Computed values

Calculations on Ga2Ti2O7 in P2_1/c, #14 with HSE06 yield a calculated widest gap near the Fermi level of 5.210 eV and a calculated gap between filled and empty levels of 5.210 eV.
Calculations on the point defect Ir_Li in ilmenite LiNbO3 (1 of 8 replaced) with PBEsol yield a calculated widest gap near the Fermi level of 1.556 eV and a calculated gap between filled and empty levels of 0.000 eV. In the lab, undoped LiNbO3 (R3c) shows an optical gap of 3.79 eV.
With HSE06, we obtain for the point defect H_i^0 in rhombohedral ScF3 in R-3c, #167 (periodic cell with 32 atoms) a calculated widest gap near the Fermi level of 6.426 eV, a calculated gap between filled and empty levels of 6.426 eV, a net spin moment of the cell of 1 μB and a largest spin moment on one atom of 0.387 μB.
With HSE06, we obtain for ordered In0.5Ga0.125Al0.375P in Pm, #6 a calculated widest gap near the Fermi level of 1.907 eV and a calculated gap between filled and empty levels of 1.907 eV.
With HSE06, we obtain for the point defect Cd_Zn (site 1 of 4) in Zn6SeTe5 in Pmm2, #25 (1 of 12 replaced) a calculated widest gap near the Fermi level of 1.899 eV and a calculated gap between filled and empty levels of 1.899 eV.
With HSE06, we obtain for the point defect Te_P (site 2 of 4) in InAl5P4Sb2 in P1, #1 (1 of 12 replaced) a calculated widest gap near the Fermi level of 1.170 eV and a calculated gap between filled and empty levels of 0.000 eV.
Calculations on Cd substituting for In (site 2 of 4) in In4AlAsSb4 in P1 (1 in 12) with r²SCAN+D4 yield a calculated widest gap near the Fermi level of 0.210 eV and a calculated gap between filled and empty levels of 0.000 eV.
With PBEsol0, we obtain for the point defect As_Se (next to 4 La and 1 Se) in LaSe2 in C2/m, #12 (1 of 16 replaced) (remark: doubtful) a calculated widest gap near the Fermi level of 1.067 eV. As measured, LaSe2 (P21/c) has a band gap of 1.06 eV (film, optical transmission).
With HSE06, we obtain for the point defect Cu_Zn in Ca3ZnMnO6 in R-3c, #167 (1 of 4 replaced) (remark: not the ground state) a calculated widest gap near the Fermi level of 3.675 eV, a calculated gap between filled and empty levels of 3.675 eV, a net spin moment of the cell of 13 μB and a largest spin moment on one atom of 2.922 μB.
With mBJ, we obtain for the point defect Te_Ti in tetragonal Mg2TiO4 (1 of 4 replaced) a calculated widest gap near the Fermi level of 2.184 eV and a calculated gap between filled and empty levels of 2.184 eV.
With HSE06, we obtain for SiO2 in P1 a calculated widest gap near the Fermi level of 7.569 eV and a calculated gap between filled and empty levels of 7.569 eV. In the lab, SiO2 (α-quartz, P3121) shows a band gap of 8.9 eV.
Calculations on ZrSnSe4 in Cmc2_1, #36 with r²SCAN+rVV10 yield a calculated widest gap near the Fermi level of 0.686 eV and a calculated gap between filled and empty levels of 0.686 eV.
With B3PW91, we obtain for the point defect V_N^0 (site 4 of 8) in ordered In0.75Ga0.125Al0.125N in Cm, #8 (periodic cell with 32 atoms) a calculated widest gap near the Fermi level of 1.875 eV and a calculated gap between filled and empty levels of 0.000 eV.
Calculations on MgCd2Zn3S6 in Cm, #8 with DD-r²SCANH yield a calculated widest gap near the Fermi level of 3.584 eV and a calculated gap between filled and empty levels of 3.584 eV.
With HSE06, we obtain for BeZnSn2As4 in I-4, #82 a calculated widest gap near the Fermi level of 1.158 eV and a calculated gap between filled and empty levels of 1.158 eV.
With PBEsol, we obtain for the point defect K_Na^0 in KNaS in P4/nmm, #129 (periodic cell with 24 atoms) a calculated widest gap near the Fermi level of 2.529 eV and a calculated gap between filled and empty levels of 2.529 eV.